compound; space group; case; theory; remark; result; measured
Ge2BiSbS6; Cm; -; PET-MAD-S 1.6 (machine-learned potential); -; bulk elastic modulus 24 GPa; -
La₄RuNi₃; Pmm2, No. 25; -; r²SCAN; doubtful: it relaxed to a cell whose proportions differ from the given one's by over 8%; ΔEf -0.25 eV atom⁻¹; -
Pd2GeSi; Pmc21; on the lattice of Ni2GeSi; revTPSS; -; electronic density of states near the Fermi level (within about 0.2 eV) 0.226 states/eV per atom; -
CsReCl₆; R3̄m, No. 166; at 3 gigapascals; PBEsol; -; net magnetic moment μ 0.25 Bohr magnetons per atom; -
Ti₃MnPt₁₂; Im3̄m, No. 229; -; PBEsol; without LO-TO splitting; maximum zone-center phonon frequency (no LO-TO splitting) 226 1/cm; -
lithium niobate-type ZnGeO₃; -; at 4.5 gigapascals; PBEsol; -; conduction-band effective mass 0.23 m0; -
Ti₆IrPt; Pm3̄, No. 200; -; SevenNet-l3i5 (machine-learned potential); -; lowest q = 0 optical phonon frequency ν_opt (minus sign if imaginary) 90.19 1/cm; -
U₂Zr; P6/mmm, No. 191; -; r²SCAN; -; "density 15.30 g/cm³; average nearest-neighbor distance 2.873 Å; unit-cell parameter a 4.928 Å; lattice constant c 2.928 Å; ⟨d⟩ from the Zr site to its 14 NNs 3.161 Å"; -
Au₈Zn₂Mg; C2/m, No. 12; fixed Au₈Zn₂Ga cell; PET-MAD-S 1.6 (machine-learned potential); -; bulk elastic modulus 82 GPa; -
WSiC₂; P6₃mc, No. 186; -; PET-OMAD-S (machine-learned potential); -; bulk elastic modulus 226 GPa; -
In₄Al₂NAs₅; Pm, No. 6; -; PBEsol; -; average volume per atom 23.9 A^3/atom; -
Sr2LaMn2O7; I4mm; spins ferromagnetic; PBEsol; -; average volume per atom 12.2 A^3/atom; -
FrCrS₂; R3̄m, No. 166; spin-parallel state; HSE06; -; net magnetic moment μ 0.75 Bohr magnetons per atom; -
Sr₂ScPt₄Ga₃; P4̄m2, No. 115; -; SevenNet-l3i5 (machine-learned potential); -; "C44 22.52 GPa; Poisson's ratio (Voigt–Reuss–Hill average) 0.406; polycrystalline P-wave velocity 3.527 km s⁻¹; vt (polycrystal) 1.402 km s⁻¹; θD from elastic constants 171.7 K"; -
FeCu4CoAl6; Amm2; -; PBEsol; -; "density 5.963 g/cm³; average nearest-neighbor distance 2.469 Å; unit-cell parameter a 5.703 Å; b-axis lattice constant 4.127 Å; lattice constant c 12.56 Å; first-shell ⟨d⟩ at the Cu site 2.677 Å"; -
MgTiF₆; P3̄1c, No. 163; -; HSE06; -; "calculated smallest valence-to-conduction band gap at the same k-point 6.978 eV; median optical excitation energy 11.42 eV"; -
LaPS; Pnma, No. 62; +1.5% uniaxial deformation along [100]; HSE06; -; "unit-cell parameter a 5.784 Å; b-axis lattice constant 5.582 Å; lattice constant c 17.20 Å; density 4.832 g/cm³; average nearest-neighbor distance 2.657 Å; minimum first-shell coordination distance d_min of S 2.872 Å"; -
cubic perovskite NaNbO₃; -; at 2 gigapascals; r²SCAN; -; average volume per atom 12.2 A^3/atom; NaNbO3 (Pm-3m) at ambient pressure: volume 12.24 Å³/atom (diffraction)
Ba₂TlNbO₆; R3̄, No. 148; -; PBEsol; -; "average high-frequency dielectric constant 5.674; polarization-averaged long-wavelength refractive index 2.382; birefringence (ne − no) -0.026"; -
RhPd; I41/amd; +2% uniaxial strain along [001]; r²SCAN; -; average volume per atom 14.4 A^3/atom; -
Ba₂UAg₂S₅; C2/m, No. 12; -; HSE06; -; net magnetic moment μ 0.20 Bohr magnetons per atom; -
V₃Ni₂; C2/c, No. 15; -; r2SCAN+rVV10; -; average volume per atom 11.9 A^3/atom; -
YZrTiNi9; R3m; -; HSE06; -; average volume per atom 13.0 A^3/atom; -
H₄Pb₂CuO₄Cl₂; P4mm, No. 99; -; GW (G0W0 from r2SCAN); -; calculated band gap 3.23 eV; -